Calculated properties

| Crystal | Symmetry | Case | Functional | Remark | Maximum site-projected spin moment [μB] | experimental value |
|---|---|---|---|---|---|---|
| CdNa$_{17}$Sb$_{6}$ | #189 | - | r2SCAN | doubtful | 0.011 | - |
| Al$_{2}$Dy | #227 | - | PBE | - | 4.633 | ordered moment = 9.1 μB (C15, for Dy, neutron diffraction) |
| WNiSrBaO$_{6}$ | #216 | - | r2SCAN | - | 1.714 | - |
| Bi$_{2}$MnSe$_{4}$ | #2 | - | r2SCAN | not the ground state | 4.418 | Bi2MnSe4 (C2/m): ordered moment = 3.45 μB (single crystal, for Mn, 4.2 K, single-crystal neutron diffraction) |
| SrFe4Sb12 | Im-3 | - | r2SCAN | - | 0.857 | - |
| Cd$_{3}$S$_{2}$Se | #156 | point defect Cd$_{\mathrm{i}}^{0}$, 24-atom cell | PBEsol | - | 0.003 | - |
| H$_{2}$FeO$_{2}$ | #164 | - | r²SCAN+rVV10 | - | 3.675 | ordered moment = 3.5 μB (for Fe, 10 K, neutron powder diffraction) |
| VTiHf$_{2}$O$_{8}$ | #10 | - | r²SCAN+rVV10 | - | 1.026 | - |
| TiSiO4 | P321 | N substituting for O (next to 1 Si and 1 Ti), 12.5% N | PBEsol | doubtful | 0.274 | - |
| antiperovskite TlY$_{3}$C | - | point defect Y$_{\mathrm{Tl}}^{0}$, 40-atom cell | PBEsol | doubtful | 0.761 | - |
| KFeCl4 | P21/c | - | r2SCAN | - | 3.906 | - |
| V$_{2}$TiHfO$_{8}$ | #8 | - | r2SCAN | - | 0.713 | - |
| CuPt-ordered In$_{0.5}$Ga$_{0.5}$As | #160 | point defect As$_{\mathrm{In}}^{0}$, 28-atom cell | mBJ | - | 0.000 | - |
| NiMnO$_{2}$ (110) | #123 | 4.4 Å film | LDA | not the ground state | 4.238 | - |
| NiAl2O4 | Fddd | - | HSE06 | - | 1.676 | - |
| R-MnO$_{2}$ (001) | - | 4.6 Å film | PBE | not the ground state | 3.028 | - |
| Mn$_{2}$Rb$_{3}$Cl$_{7}$ | #139 | point defect O$_{\mathrm{Cl}}$ (site 3 of 3), 7.14% O | PBE | doubtful | 3.744 | - |
| beta-CrCsCl$_{3}$ (100) | - | 12.4 Å film | r2SCAN | not the ground state | 3.751 | - |
| Mg4AsBr3Cl2 | P-62m | copper replacing magnesium (next to 2 As and 3 Br), 12.5% Cu | PBEsol | - | 0.292 | - |
| Ti$_{2}$FeO$_{4}$ | #227 | - | PBEsol | doubtful | 3.218 | - |
| SrTiO3 | R3m | V substituting for Ti, 14.3% V | PBE | - | 0.757 | - |
| FeMnP$_{2}$Te$_{6}$ | #146 | atomically thin sheet, 1 layer | HSEsol | - | 4.130 | - |
| WSeS | #187 | point defect Bi$_{\mathrm{S}}$ (site 2 of 2), 1 in 12 | PBE+D3(BJ) | - | 0.158 | - |
| Ga$_{3}$P$_{2}$As | #119 | point defect V$_{\mathrm{P}}^{0}$, 30-atom cell | r2SCAN | - | 0.061 | - |